| formula | symmetry | system | measured | theory | volume [Å³/atom] |
|---|---|---|---|---|---|
| Hf3TiO8 | P2/m | - | - | DFT-PBE | 12.3 |
| L12 Fe3Ga | Pm-3m | - | volume = 12.67 Å³/atom (diffraction) | DFT-PBEsol | 11.8 |
| Ba3Si2 | P43212 | - | - | PET-OMAD-S (machine-learned potential) | 32.0 |
| B2 nickel monoaluminide | - | at 8 GPa | NiAl (Pm-3m) at ambient pressure: volume = 11.96 Å³/atom (diffraction) | DFT (LDA) | 10.8 |
| PtNi3Al4 | P4/mmm | +2.4% biaxial strain in the (001) plane | - | DFT (LDA) | 12.1 |
| NaNbS2 | P63/mmc | - | volume = 17.81 Å³/atom (diffraction) | DFT-r2SCAN | 18.0 |
| NaLiSe | F-43m | -0.75% biaxial strain in the (001) plane | - | DFT-PBE | 22.6 |
| Hf2SnSiO8 | I-4m2 | -1% biaxial strain in the (100) plane | - | SevenNet-l3i5 (machine-learned potential) | 12.0 |
| TaNbN | Cm | +1.6% uniaxial strain along [100] | - | DFT-PBE | 13.6 |
| AgPt3Au2 | C2 | -0.8% biaxial strain in the (001) plane | - | SevenNet-0 (machine-learned potential) | 16.7 |
| Ti4CN3 | Cmmm | +1% biaxial strain in the (001) plane | - | DFT-PBEsol | 9.6 |
| GeSiO4 | Cmmm | - | - | DFT-r2SCAN | 8.6 |
| GaAl3N4 | Pm | +1% biaxial strain in the (010) plane | - | DFT-PBEsol | 10.8 |
| WNb | Cmmm | - | - | DFT-r2SCAN | 16.8 |
| Ge2Sn | P3m1 | -2.25% biaxial strain in the (0001) plane | - | PET-MAD-S 1.6 (machine-learned potential) | 26.2 |
| Nb2CrFe | P4/mmm | - | - | DFT-PBE | 14.6 |
| AgCo | P-6m2 | - | - | EAM (force field) | 14.3 |
| CoNiGeSi | Pmc21 | -3% uniaxial strain along [100] | - | DFT (LDA) | 11.9 |
| cubic barium titanium oxide | Pm-3m | at 6 GPa | BaTiO3 (Pm-3m) at ambient pressure: volume = 12.89 Å³/atom (diffraction) | PET-MAD-S 1.6 (machine-learned potential) | 12.3 |
| zinc-blende CdTe | F-43m | - | volume = 34.01 Å³/atom (diffraction) | CHGNet 0.3.0+D3(BJ) (machine-learned potential) | 34.7 |
| fluorite-type stannic oxide | - | - | SnO2 (P42/mnm): volume = 11.92 Å³/atom (diffraction) | DFT-PBE | 11.2 |
| InGaAlSb3 | P3m1 | - | - | DFT-PBEsol | 31.6 |
| WNbSi2 | R-3m | - | - | DFT-PBEsol | 16.0 |
| HfLiGe | I4/mmm | - | - | PET-MAD-S 1.6 (machine-learned potential) | 17.2 |
| CoNiO2 | R-3m | - | - | DFT-PBE | 9.3 |
| BaAgBi | P63/mmc | at 1.5 GPa | BaAgBi (P63/mmc) at ambient pressure: volume = 32.17 Å³/atom (293 K, diffraction) | PET-OMat-S (machine-learned potential) | 32.6 |
| Sn3Ge6Si | R3m | +1% biaxial strain in the (0001) plane | - | MACE-MPA-0 (machine-learned potential) | 26.7 |
| magnesite (magnesium carbonate) | - | - | volume = 9.32 Å³/atom (diffraction) | PET-OMat-S (machine-learned potential) | 9.6 |
| WMoSe4 | P-6m2 | +2% biaxial strain in the (0001) plane | - | r²SCAN+D3(BJ) | 21.2 |
| BaSrZrHfO6 | Pmmm | - | - | rVV10+U | 14.8 |
| Ca4CI4 | I4/mmm | - | - | DFT-PBEsol | 28.3 |
| lutetium tantalate | P-4m2 | at 6 GPa | LuTaO4 (P2/c) at ambient pressure: volume = 11.92 Å³/atom (diffraction) | PET-MAD-S 1.6 (machine-learned potential) | 10.7 |